Calculated properties

[HSE06] HfZrSi2O8 (I-4), -2% uniaxial strain along [001]: calculated smallest direct gap = 6.380 eV
[LDA] La2ScAlO6 (P4/mmm), at 4.5 GPa: calculated smallest direct gap = 2.809 eV
[PBE0] hexagonal BN (No. 194): calculated smallest direct gap = 5.676 eV [measured: BN (hexagonal (layered), P63/mmc): smallest direct gap 6.42 eV (film, 300 K, photocurrent excitation spectroscopy)]
[PBE] trigonal ScCu₂InO₄ (No. 164): calculated smallest direct gap = 0.970 eV
[GLLB-SC] trigonal Hf₄ZrSe₁₀ (No. 164), +1.2% biaxial strain parallel to (0001): calculated smallest direct gap = 1.620 eV
[r2SCAN] rhombohedral Sc₃AlO₆ (No. 148): calculated smallest direct gap = 4.788 eV
[PBE+SOC] ZrO2 (P42/nmc), at 5 GPa: calculated smallest direct gap = 4.199 eV [measured: ZrO2 (tetragonal, P42/nmc): smallest direct gap 5.87 eV (film, nanostructure, 5 nm layers in Al2O3 nanolaminate, Al2O3 absorption subtracted, optical transmission and reflection)]
[GW (G0W0@PBE)] trigonal HfSSe (No. 156): calculated smallest direct gap = 2.422 eV
[revPBE] rhombohedral ZnTiCS (No. 160): calculated smallest direct gap = 1.103 eV
[LDA] Mg3AsH3 (Pm-3m): calculated smallest direct gap = 2.102 eV
[HSE06@PBE] fluorite CdF₂, lattice fixed to that of CaF₂: calculated smallest direct gap = 5.582 eV [measured: unstrained CdF2 (Fm-3m): smallest direct gap 8.4 eV]
[PBE0@PBE] cubic RbO₄Cl (No. 216), +2.4% biaxial (001) strain at constant perpendicular cell length: calculated smallest direct gap = 7.675 eV
[PBEsol] alpha-CdSO4 (Pmn21): calculated smallest direct gap = 3.515 eV
[LAK] cubic perovskite BaZrO₃, -1% biaxial strain parallel to (111): calculated smallest direct gap = 4.033 eV [measured: unstrained BaZrO3 (cubic perovskite, Pm-3m): smallest direct gap 5.3 eV (Gamma-Gamma)]
[PBEsol] zabuyelite (Li2CO3) (C2/c), -2.25% biaxial strain in the (100) plane, other dimensions held: calculated smallest direct gap = 5.207 eV [measured: unstrained Li2CO3 (C2/c): optical gap 7.5 eV (roughly, between 7.1 and 7.6 eV by the onset's assumed shape, at 295 K, by reflection electron energy loss spectroscopy)]
[HSE06] monoclinic Y₂In₃AlN₆ (No. 8), lattice fixed to that of Y₂Sc₃AlN₆: calculated smallest direct gap = 1.659 eV
[HSE06@PBE] rhombohedral BaMgSe₂ (No. 166), external pressure of 6 GPa: calculated smallest direct gap = 3.137 eV
[rVV10] monoclinic Ga₂AlBN₄ (No. 8): calculated smallest direct gap = 1.814 eV
[r2SCAN] trigonal Mo₂WS₅Se (No. 156): calculated smallest direct gap = 1.581 eV
[HSEsol] monoclinic La₂ScInO₆ (No. 14), -2.4% biaxial strain parallel to (001): calculated smallest direct gap = 6.306 eV
[r2SCAN] tetragonal AlBAs₂ (No. 115): calculated smallest direct gap = 1.029 eV
[LAK] rhombohedral SrCa₂Zr₂Nb₂O₁₂ (No. 166): calculated smallest direct gap = 2.893 eV
[PBE0@PBE] CsNaTe (P4/nmm): calculated smallest direct gap = 3.473 eV
[HSE06@PBE] tetragonal HfSiO₄ (No. 109): calculated smallest direct gap = 5.362 eV